DFT (PBEsol) gives a (11-20)-oriented surface of PdNi intermetallic [R-3m] (6.7 Å film) a work function of 4.6 eV.
PBE+D3(BJ) gives Sn_i^{0} in ordered Cd0.5Zn0.5Sn0.5Ge0.5O3 [R3] (40-atom cell, from the pure elements) (remark: doubtful: it includes the strain energy of another functional's geometry) a formation energy of 2.2 eV.
optB88-vdW gives the hafnium tantalum carbide HfTa2C3 [P-3m1] a density of states within about 0.4 eV of the Fermi level of 0.289 states/eV per atom.
rev-vdW-DF2 gives a 2D sheet of PtSeTe [P3m1] (4 layers) (remark: doubtful) a work function of 5.4 eV.
DFT (r2SCAN) gives ordered LuAl0.5Ga0.5O3 [R3] (remark: doubtful: it includes the strain energy of another functional's geometry) a formation energy of -3.2 eV per atom.
DFT (PBEsol) gives ordered Al0.25In0.75Sb [P-43m] a volume of 33 Å³ per atom.
PET-MAD-S 1.6 (machine-learned potential) gives the copper silver bromide CuAgBr2 [P-4m2] a bulk modulus of 40 GPa.
revPBE predicts that Pt [Fm-3m] has a volume of 16 Å³ per atom. In the lab, Pt (Fm-3m) shows a volume of 15.08 Å³/atom (diffraction).
hybrid DFT (HSE06) predicts that As_B^{0} in B2SbAs [P-4m2] (32-atom cell) (remark: doubtful) has a calculated widest gap near the Fermi level of 0.325 eV.
DFT (LDA) predicts that Sn_In in CuPt-ordered In0.5Ga0.5Sb (14.3% Sn) has a lattice constant a of 4.420 Å, a lattice constant c of 21.75 Å, a mean distance from the doped site to its 4 nearest neighbours of 2.794 Å and a change in volume per atom of 0.999 %.
MEAM (force field) predicts that a (010)-oriented surface of MnFe3 intermetallic [Cmmm] (5.9 Å film) has a surface energy of 2.1 J/m².
PW91 predicts that Nb4Co4SnPb3 intermetallic [P-43m] (remark: doubtful) has a hole mass (harmonic mean over directions) of 1.259 m_e.
PW91 gives bcc Nb(311) surface (5.5 Å film) a work function of 3.6 eV. In the lab, it shows a work function of 4.29 eV ((311) face).
DFT (PBEsol) gives the zinc nickel oxide ZnNi2O4 [Fd-3m] a net magnetic moment of 0.3 μB per atom.
hybrid DFT (HSE06) predicts that CuGaSTe(11-20) surface [R3m] (6.0 Å film) has a calculated band gap of 1.1 eV.
DFT (PBEsol) gives MnCoAl2 intermetallic [P4/mmm] a net magnetic moment of 0.5 μB per atom.